| Compound | Symmetry | Method | E_form [eV per atom] | observed |
|---|---|---|---|---|
| Ca2SbF | Pmmn | DFT (r2SCAN) | -2.29 | - |
| ordered Sr0.5Ca0.5SnO3 | P4/mmm | DFT (r2SCAN) | -2.39 | - |
| ErPdCu4 | F-43m | DFT (r2SCAN) | -0.39 | - |
| CaAl2O4 | P21/m | r2SCAN+rVV10 | -3.38 | CaAl2O4 (orthorhombic): formation enthalpy -2326 kJ/mol |
| orthorhombic SrHfO3 | Pnma | DFT (r2SCAN) | -3.65 | formation enthalpy -426.26 kcal/mol (298 K) |
| W2Co21B6 | Fm-3m | DFT (r2SCAN) | -0.13 | - |
| K2C2O4 | Pbam | DFT (r2SCAN) | -1.68 | formation enthalpy -1347 kJ/mol (powder, 298.15 K, solution calorimetry) |
| Sc2FeRh5B2 | P4/mbm | DFT (r2SCAN) | -0.81 | - |
| LiAs | P21/c | DFT (r2SCAN) | -0.57 | - |
| Ba2TeCl2 | Pnma | DFT (r2SCAN) | -2.47 | - |
| RbLiS | P4/nmm | r2SCAN+rVV10 | -1.41 | - |
| LaAu2 | P6/mmm | DFT (r2SCAN) | -0.89 | - |
| Y2NiOs3 | P63/mmc | DFT (r2SCAN) | -0.34 | - |
| Sr3Ga2O6 | P-1 | DFT (r2SCAN) | -2.58 | - |
| TiMoC2 | R-3m | DFT (r2SCAN) | -0.52 | - |
| Ti2In2N | P-3m1 | DFT (r2SCAN) | -0.84 | - |
| V5Ge4 | Pnma | DFT (PBEsol) | -0.32 | - |
| MnP-type IrSi | Pnma | DFT (r2SCAN) | -0.73 | formation enthalpy -134 kJ/mol (298 K) |
| CaPd7 | Fm-3m | MS2 | -0.22 | - |
| Sc2AsSe | P63/mmc | r2SCAN+rVV10 | -1.79 | - |
| Ge3Te4 | R-3m | rev-vdW-DF2 | -0.06 | - |
| FeZn6 | Fm-3m | DFT (r2SCAN) | 0.01 | - |
| CsK(OH)2 | I4/mcm | r2SCAN+rVV10 | -1.44 | - |
| BaDyCuTe3 | Cmcm | hybrid DFT (HSE06) | -1.49 | - |